Computed values

According to HSE06 hybrid DFT, NaSb₂F₉ (#158) has a theoretical minimum direct band gap of 5.90 eV and a theoretical electronic band gap Eg with SOC included of 5.70 eV. At the HSE06 hybrid DFT level, Na2Zn11S12 (P42/nmc) shows a theoretical minimum direct band gap of 3.17 eV. According to HSE06 hybrid DFT, ordered Mg₀.₇₅Zn₀.₂₅O (#31) has a theoretical minimum direct band gap of 4.52 eV. According to r2SCAN+U, Ca₄NiHf₃O₁₂ (#2) has a theoretical minimum direct band gap of 1.21 eV. According to r2SCAN+rVV10, CsTh2As2P (P-3m1) has a theoretical minimum direct band gap of 0.93 eV. At the HSE06+D3 level, CsMg₂SbTe (#164) shows a theoretical minimum direct band gap of 1.60 eV, a theoretical electronic band gap Eg with SOC included of 1.35 eV, a volumetric mass density of 4.21 g cm⁻³ and a ΔE vs. competing phases of 56 meV/atom. At the HSE06 hybrid DFT level, La₃O₃(O₂)₂ (#8) shows a theoretical minimum direct band gap of 2.10 eV. At the HSE06 hybrid DFT level, BaSrSi₃O₈ (#14) shows a theoretical minimum direct band gap of 6.16 eV. According to HSE06 hybrid DFT, Tl₃Y₅O₁₂ (#32) has a theoretical minimum direct band gap of 2.54 eV, a volumetric mass density of 7.01 g cm⁻³ and a ΔE vs. competing phases of 19 meV/atom. According to HSE06 hybrid DFT, AgBi₂TaTe₂O₁₀ (#2) has a theoretical minimum direct band gap of 4.00 eV, a theoretical electronic band gap Eg with SOC included of 3.50 eV, a volumetric mass density of 7.52 g cm⁻³ and a ΔE vs. competing phases of 67 meV/atom. At the HSE06 hybrid DFT level, KCaBiF₆ (#63) shows a theoretical minimum direct band gap of 5.96 eV. At the HSE06 hybrid DFT level, Mg3Si2O5(OH)4 (P31m) shows a theoretical minimum direct band gap of 6.28 eV, a volumetric mass density of 2.54 g cm⁻³ and a ΔE vs. competing phases of -13 meV/atom. Experimentally, it has a density of 2.53 g/cm³ (lizardite). According to r2SCAN+U, GeV2MoO10 (P21) has a theoretical minimum direct band gap of 2.70 eV. According to HSE06 hybrid DFT, LiCuNi₂V₂O₈ (#12) has a theoretical minimum direct band gap of 2.89 eV. According to HSE06 hybrid DFT, Cs₂(N₃)I (#139) has a theoretical minimum direct band gap of 5.35 eV. At the HSE06 hybrid DFT level, cubic spinel zinc gallium oxide shows a theoretical minimum direct band gap of 4.61 eV. According to HSE06 hybrid DFT, NaBi₃O₃SICl (#11) has a theoretical minimum direct band gap of 2.02 eV. According to HSE06 hybrid DFT, CrNb₄V₂SiO₂₀ (#3) has a theoretical minimum direct band gap of 2.95 eV and a theoretical electronic band gap Eg with SOC included of 2.62 eV. According to HSE06 hybrid DFT, BNT (#107) has a theoretical minimum direct band gap of 4.02 eV. In the lab, NaBiTi2O6 (alloy, R3c) shows a band gap of 3.26 eV (diffuse reflectance). According to HSE06 hybrid DFT, niobium(V) chloride (#12) has a theoretical minimum direct band gap of 3.33 eV. In the lab, it shows a band gap of 2.7 eV. At the HSE06 hybrid DFT level, Al₂Te₂S (#9) shows a theoretical minimum direct band gap of 3.25 eV and a theoretical electronic band gap Eg with SOC included of 2.97 eV. According to HSE06 hybrid DFT, Ca₂BCN (#63) has a theoretical minimum direct band gap of 2.46 eV. At the HSE06 hybrid DFT level, K₄MgSi₂Se₂ (#111) shows a theoretical minimum direct band gap of 1.92 eV and a theoretical electronic band gap Eg with SOC included of 1.15 eV. According to HSE06 hybrid DFT, ordered BeSiSb₀.₂₅As₁.₇₅ (#1) has a theoretical minimum direct band gap of 1.53 eV, a theoretical electronic band gap Eg with SOC included of 1.16 eV, a volumetric mass density of 4.23 g cm⁻³ and a ΔE vs. competing phases of 30 meV/atom. At the HSE06 hybrid DFT level, Bi₅Ir₃Mo₁₂O₄₈ (#1) shows a theoretical minimum direct band gap of 3.03 eV. According to HSE06 hybrid DFT, PbSnSe₂ (#38) has a theoretical minimum direct band gap of 0.91 eV. According to HSE06 hybrid DFT, Fe2VAl (I4/mmm) has a theoretical minimum direct band gap of 1.15 eV. According to HSE06 hybrid DFT, Li₂PbS₂ (#164) has a theoretical minimum direct band gap of 2.58 eV and a theoretical electronic band gap Eg with SOC included of 2.14 eV. At the HSE06 hybrid DFT level, Ba3GaSb3 (Cmce) shows a theoretical minimum direct band gap of 0.66 eV and a theoretical electronic band gap Eg with SOC included of 0.46 eV. According to HSE06 hybrid DFT, Y(SeH)Se (Pmn21) has a theoretical minimum direct band gap of 3.04 eV and a theoretical electronic band gap Eg with SOC included of 2.94 eV. According to HSE06 hybrid DFT, magnesium carbodiimide (#166) has a theoretical minimum direct band gap of 5.94 eV. According to HSE06 hybrid DFT, Cd₂Zn₂PSe₂I (#7) has a theoretical minimum direct band gap of 2.14 eV and a theoretical electronic band gap Eg with SOC included of 2.02 eV.